compound, symmetry, case, expt., method, remark, result
VCoSi, "F4̄3m, no. 216", +1% uniaxial strain along [001], -, PBE, doubtful, mean electronic dielectric constant ε_∞ 28.37
Cd₂Zn₂S₃Se, "P3m1, no. 156", on the lattice of Mg2Zn2S3Se, -, PBE, doubtful, mean electronic dielectric constant ε_∞ 6.313; zero-frequency electronic refractive index (directional average) 2.513
α-zirconium nitride iodide, "Pmmn, no. 59", -, -, PBE+D3(BJ), doubtful, mean electronic dielectric constant ε_∞ 6.687; zero-frequency electronic refractive index (directional average) 2.586
B1 silver(I) chloride, -, -0.8% uniaxial strain along [001], "unstrained AgCl (Fm-3m): refractive index = 2 (rounded); unstrained AgCl (NaCl type, Fm-3m): electronic permittivity = 4 (infrared reflectivity oscillator fit)", LDA, -, mean electronic dielectric constant ε_∞ 5.390; zero-frequency electronic refractive index (directional average) 2.322; refractive index difference n_e − n_o 0.019
lithium orthoantimonate, "I4/mmm, no. 139", "+2.4% biaxial strain in the (001) plane, other dimensions held", -, r²SCAN, -, mean electronic dielectric constant ε_∞ 3.879; zero-frequency electronic refractive index (directional average) 1.970; refractive index difference n_e − n_o -0.064
w-boron nitride, -, +2% uniaxial strain along [0001], unstrained BN (F-43m): electronic permittivity = 4.5, PBE, -, mean electronic dielectric constant ε_∞ 4.577
defect chalcopyrite cadmium indium telluride, -, -, -, LDA, doubtful, mean electronic dielectric constant ε_∞ 11.05; zero-frequency electronic refractive index (directional average) 3.324
InBN₂, "R3̄m, no. 166", -, -, PBE, doubtful, mean electronic dielectric constant ε_∞ 15.74; zero-frequency electronic refractive index (directional average) 3.967
rock-salt magnesium selenide, "Fm3̄m, no. 225", -, electronic permittivity = 5.95 (rock-salt), r²SCAN+D3(BJ)-ATM, -, mean electronic dielectric constant ε_∞ 5.756
SnGe3O8, Immm, -, -, PBEsol, doubtful, mean electronic dielectric constant ε_∞ 4.542; zero-frequency electronic refractive index (directional average) 2.131
InGa3P4, R3m, +1.5% biaxial strain in the (0001) plane, -, PBEsol, doubtful, mean electronic dielectric constant ε_∞ 11.30; zero-frequency electronic refractive index (directional average) 3.362
Mg₂HgS₂Se, "P3m1, no. 156", -, -, PBEsol, doubtful, mean electronic dielectric constant ε_∞ 6.732; zero-frequency electronic refractive index (directional average) 2.595
Al₂AsSb, "P4̄m2, no. 115", -, -, PBEsol, doubtful, mean electronic dielectric constant ε_∞ 11.27
ScAlN₂, "R3m, no. 160", -, -, PW91, -, mean electronic dielectric constant ε_∞ 5.917; zero-frequency electronic refractive index (directional average) 2.432; refractive index difference n_e − n_o -0.060
rhombohedral BaTiO3, R3m, -1.5% biaxial strain in the (0001) plane, "unstrained BaTiO3 (P4mm): electronic permittivity = 5.8 (from n squared); unstrained BaTiO3 (phase not stated): refractive index = 2.42 (at 632.8 nm, above the Curie temperature); unstrained BaTiO3 (tetragonal, P4mm): size of the birefringence = 0.055 (single crystal, at 589 nm, 298 K, optically negative, nc < na)", PBE, -, mean electronic dielectric constant ε_∞ 5.676; zero-frequency electronic refractive index (directional average) 2.382; refractive index difference n_e − n_o -0.114
C, Fd-3m, -, "electronic permittivity = 5.5 (diamond, table mostly at 300 K), refractive index = 2.418 (diamond, at 589 nm, 298 K); C (graphite, P63/mmc): size of the birefringence = 0.5 (single crystal)", PBEsol+D3(BJ), -, mean electronic dielectric constant ε_∞ 5.828; zero-frequency electronic refractive index (directional average) 2.414; refractive index difference n_e − n_o 0.000
WMoSe₂Te₂, "P6̄m2, no. 187", -0.5% biaxial strain in the (0001) plane, -, PBE+D3(BJ), doubtful, mean electronic dielectric constant ε_∞ 16.74; zero-frequency electronic refractive index (directional average) 4.091
cubic cadmium sulphide, "F4̄3m, no. 216", at 4 GPa, "CdS (hawleyite, F-43m) at ambient pressure: refractive index = 2.5 (at 589 nm); CdS (zincblende, F-43m) at ambient pressure: electronic permittivity = 5.27", PBEsol, doubtful, mean electronic dielectric constant ε_∞ 6.468; zero-frequency electronic refractive index (directional average) 2.543
potassium bromide, "Pm3̄m, no. 221", at 2 GPa, "KBr (Fm-3m) at ambient pressure: electronic permittivity = 2.43 (square of refractive index), refractive index = 1.537 (long-wavelength limit, n infinity)", PBEsol, -, mean electronic dielectric constant ε_∞ 3.109; zero-frequency electronic refractive index (directional average) 1.763; refractive index difference n_e − n_o 0.000
K₂Be₂AsSb, "P6̄m2, no. 187", -, -, PBEsol, doubtful, mean electronic dielectric constant ε_∞ 7.636; zero-frequency electronic refractive index (directional average) 2.763
SrHgPBr, Pmm2, +1% uniaxial strain along [010], -, PBE+D3(BJ), doubtful, mean electronic dielectric constant ε_∞ 7.713; zero-frequency electronic refractive index (directional average) 2.777
HgMgS2, P3m1, -, -, PBE, doubtful, mean electronic dielectric constant ε_∞ 6.598; zero-frequency electronic refractive index (directional average) 2.569
β-germanium(IV) nitride, -, started as P63/m, -, r²SCAN, -, mean electronic dielectric constant ε_∞ 4.806
MgCd2Te3, Imm2, -, -, PBEsol, doubtful, mean electronic dielectric constant ε_∞ 7.494; zero-frequency electronic refractive index (directional average) 2.737
ScBN₂, "P3m1, no. 156", on the lattice of AlBN2, -, PBEsol, -, mean electronic dielectric constant ε_∞ 8.431
antimony sulfide, "C2/m, no. 12", -1.5% biaxial strain in the (001) plane, "unstrained Sb2S3 (amorphous): refractive index = 3.148 (at 633 nm, ellipsometry); unstrained Sb2S3 (phase not stated): electronic permittivity = 7.2 (single crystal, in the basal plane, 90 K, far-infrared reflectivity)", PBE+D3(BJ), doubtful, mean electronic dielectric constant ε_∞ 13.43; zero-frequency electronic refractive index (directional average) 3.665
BST50, "P4/mmm, no. 123", -, "Ba0.5Sr0.5TiO3 (alloy, Pm-3m): electronic permittivity = 5.37 (298 K, square of refractive index, film deposited at 0% OMR, refractive index squared), refractive index = 2.37 (film, at 600 nm, 298 K)", PBEsol, -, mean electronic dielectric constant ε_∞ 6.580; zero-frequency electronic refractive index (directional average) 2.565
TiO2, Fd-3m, at 4.5 GPa, "TiO2 (phase not stated) at ambient pressure: refractive index = 2.45 (at 4300 nm); TiO2 (rutile, P42/mnm) at ambient pressure: electronic permittivity = 7.37 (weighted mean over directions), size of the birefringence = 0.287 (at 589 nm)", PBE, -, mean electronic dielectric constant ε_∞ 3.185; zero-frequency electronic refractive index (directional average) 1.784; refractive index difference n_e − n_o 0.000
K₄ZnP₂, "R3̄m, no. 166", -, -, PBEsol, doubtful, mean electronic dielectric constant ε_∞ 4.733; zero-frequency electronic refractive index (directional average) 2.175
SnSiO₄, "Cmmm, no. 65", "+1.6% biaxial strain in the (100) plane, other dimensions held", -, r²SCAN+D3(BJ), -, mean electronic dielectric constant ε_∞ 3.999
2H delafossite copper indium oxide, -, -, -, PBEsol, doubtful, mean electronic dielectric constant ε_∞ 5.512; zero-frequency electronic refractive index (directional average) 2.348
MgScGaSnN₄, "Pm, no. 6", "+3.6% biaxial strain in the (100) plane, other dimensions held", -, PBEsol, doubtful, mean electronic dielectric constant ε_∞ 6.743